First-principles data

In1 S2 Se2 Ta1 [Pm, monoclinic], (100) plane strained biaxially by +1%; PBE0; calculated smallest direct gap: 1.598 eV
3R-InAgO₂; MS2; calculated smallest direct gap: 1.247 eV [experimental value: smallest direct gap = 3.0 eV (3-layer polytype, powder, diffuse reflectance)]
BAl5N5P [P3m1], +2.4% uniaxial strain along [0001], other dimensions held; LDA; calculated smallest direct gap: 1.299 eV
O4 Sn1 Zn2 [Pbam, orthorhombic], (001) plane strained biaxially by +1%; HSE06@PBE; calculated smallest direct gap: 2.997 eV